Task: estimate the LDA result for orthorhombic TiGe (Cmmm, no. 65) (in the TiSi lattice) (remark: doubtful).
Answer: mean Fermi velocity 4.289 10⁵ m/s

Q: What does HSE06+D3 give for orthorhombic C6H10N2O4 (Ibam, no. 72) (at a pressure of 4 GPa)?
A: The computed band gap is 2.28 eV.

Task: estimate the HSE12s result for rhombohedral Y6WO12 (R-3, no. 148) (uniaxial [0001] strain of +2%).
Answer: computed smallest direct gap 4.897 eV

Q: What does SOGGA give for In2Al4As5Sb (P3m1)?
A: The bulk modulus is 64 GPa.

Task: estimate the PBEsol result for orthorhombic NbV2As (Cmcm, no. 63).
Answer: computed band gap 0.00 eV

Q: What does LDA give for tetragonal AgSn (P4mm, no. 99) (remark: doubtful)?
A: The density of states within about 0.2 eV of the Fermi level is 0.298 states/eV per atom and the energy relative to the CsCl type structure is -59.00 meV/atom.

In the lab, InGaZnO4 (R-3m) shows a band gap of 3.27 eV (powder, optical gap).
Q: What does HSE03 give for rhombohedral indium gallium zinc oxide (R3m, no. 160)?
A: The computed band gap is 2.70 eV.

Task: estimate the PBEsol result for VAu (Pm-3m) (remark: doubtful).
Answer: density of states within about 0.2 eV of the Fermi level 0.967 states/eV per atom

Q: What does r2SCAN give for rhombohedral HgZn3S3Te (R3m, no. 160) (+0.8% equibiaxial strain in (0001))?
A: The strain normal to the (0001) plane is -0.508 %.

Experiment gives C19H14F6N2 (P-1) a = 8.858, b = 9.351, c = 11.404 Å (single crystal, 90 K, single-crystal X-ray diffraction, on the paper's own axes).
Task: estimate the HSE06+D3 result for triclinic C19H14F6N2 (P-1, no. 2) (at a pressure of 1.5 GPa).
Answer: lattice constant a 8.827 Å, lattice constant b 8.705 Å, lattice constant c 11.05 Å, density 1.692 g/cm³, mean distance to the nearest neighbour 1.187 Å and shortest distance from C to its first shell of neighbours 1.074 Å

Q: What does PBEsol give for rhombohedral BaBi2Sc2S7 (R32, no. 155)?
A: The volume is 35.4 Å³ per atom.

Q: What does HSE06 give for Ba2NiAs2 (I4/mmm) (remark: doubtful)?
A: The computed band gap is 0.65 eV.

Task: estimate the PBEsol result for tetragonal HfNbC2 (P4/mmm, no. 123).
Answer: volume 11.6 Å³ per atom

Q: What does r²SCAN+D3(BJ)-ATM give for triclinic C5H10N10O2 (P-1, no. 2) (at a pressure of 1 GPa) (remark: doubtful)?
A: The hole mass (harmonic mean over directions) is 5.184 m_e.

Q: What does PBEsol give for Gd2CuPtAl8Ge4 (C2/m)?
A: The computed band gap is 0.00 eV.

Q: What does LDA give for tetragonal RuAg7 (I4/mmm, no. 139)?
A: The net moment is 0.00 μB per atom.